Calculated properties

r²SCAN predicts that CaSi2 (space group I4/mmm) has a calculated energy gap of 0.0 eV. In experiments on CaSi2 (3-layer polytype, R-3m), the band gap is 0 eV (metallic, no gap).

GGA-PBEsol predicts that tetragonal ordered Cd0.5Mg0.5Te (space group P-4m2) has a ρ_calc of 4.808 g cm⁻³, an average nearest-neighbour interatomic distance of 2.793 angstrom, an a-axis lattice constant of 4.585 angstrom, a lattice parameter c of 6.439 angstrom and an avg. NN distance at the Mg site (4 neighbors) of 2.786 angstrom.

LDA gives orthorhombic ordered BaZr0.5Ti0.5Se3 (space group Pmm2) (3 GPa) (remark: doubtful: the k-mesh, or the interpolation on it, may be too coarse) a mean density of states in a window of roughly ±0.2 eV centred on EF of 0.175 states/eV per atom.

GGA-PBE predicts that orthorhombic TaWN2 (space group Pmm2) (biaxial ε∥ = -0.5%, (010) plane) has a mean density of states in a window of roughly ±0.2 eV centred on EF of 0.386 states/eV per atom and a Fermi velocity averaged over the Fermi surface of 5.131 10⁵ m/s.

GGA-PBE gives GaAlSb2 (space group Pmc21) (+3.6% shear strain between [100] and [010]) an E_strained − E_unstrained of 3.605 meV per atom and a shear component of the stress tensor of 1.062 GPa.

r²SCAN gives Cd (space group Fm-3m) a mean density of states in a window of roughly ±0.2 eV centred on EF of 0.349 states/eV per atom.

GGA-PBEsol predicts that trigonal YSc2N3 (space group P-3m1) ((10-10)-plane biaxial strain: +2%, cell clamped out of plane) has a mean density of states in a window of roughly ±0.2 eV centred on EF of 0.025 states/eV per atom, an E_strained − E_unstrained of 13.90 meV per atom and an avg. in-plane stress (+ = tension) of 8.927 GPa.

revTPSS predicts that tetragonal WSe3 (tungsten triselenide) (space group P4/ncc) has a ΔHf of 0.0 eV atom⁻¹.

rev-vdW-DF2 gives monoclinic YScNb2O8 (space group P2) (biaxial ε∥ = +1.5%, (001) plane) an average electron effective mass of 2.77 m_0.

GGA-PBE predicts that tetragonal LaMnZn2 (space group P4/mmm) has a net magnetization of 0.8 μB/atom.

PET-OMat-S (machine-learned potential) predicts that an atomically thin sheet of SnO (tin monoxide) (-3% uniaxial strain along the shortest lattice vector) has an E_strained − E_unstrained of 0.254 meV per atom and a σ2D (uniaxial, tensile positive) of -0.151 N/m.

GGA-PBEsol predicts that cubic Rb2LiMnF6 (space group Fm-3m) has a net magnetization of 0.4 μB/atom.

SevenNet-0 (machine-learned potential) predicts that Sn3Ge8Si3 (space group Cm) (+1.5% uniaxial strain along [001]) has a mean atomic volume of 25 Å³ per atom.

r²SCAN predicts that trigonal TaVC (space group P3m1) has a mean density of states in a window of roughly ±0.2 eV centred on EF of 0.322 states/eV per atom and a Fermi velocity averaged over the Fermi surface of 2.903 10⁵ m/s.

GGA-PBE gives tetragonal La3Ta2N3O4 (space group I-4m2) a calculated energy gap of 0.0 eV.

MACE-MPA-0 (machine-learned potential) gives thallium indium disulfide-III (space group P63/mmc) (biaxial ε∥ = -1%, (11-20) plane) an E_strained − E_unstrained of 1.169 meV per atom and an avg. in-plane stress (+ = tension) of -0.766 GPa.